Computed values

Calculations on a (10-11) slab of Hf5Al2N3 in R-3m with r2SCAN yield a γ_surf of 2.00 J/m2.

With HSE06, we obtain for zircon-type LuPO4 a theoretical minimum vertical gap between the valence and conduction bands of 8.10 eV. Experiment gives it a band gap of 8.27 eV (approximate value).

Calculations on RhAu in P4/mmm (no spin) with r²SCAN+rVV10 yield a formation energy of 0.24 eV per atom.

Calculations on the (010) surface of Bi7O5F11 in C2 with r2SCAN yield a γ_surf of 0.43 J/m2.

With the study of adsorption in HSE06+D4 (starting from r²SCAN's structures), we obtain for a (20-1) slab of Ga3NiZr2 in Cm a HSE06-D4 E_ad of H of -0.64 eV, a HSE06-D4 E_ad of N of -1.80 eV and a HSE06-D4 adsorption energy of H relative to that of N of 1.16 eV.

With r2SCAN, we obtain for IrS2 in Pnma a shear modulus of elasticity of 82 GPa and an elastic modulus of 205 GPa.

With HSE06, we obtain for MgLi2GeO4 in Pc a theoretical band gap of 5.90 eV. In the lab, MgLi2GeO4 (orthorhombic Pmn2_1, Pmn21) shows a band gap of 5.47 eV (powder, 300 K, diffuse reflectance spectroscopy).

Calculations on Ag2PdY in I4/mmm with r2SCAN yield a formation energy of -0.48 eV per atom.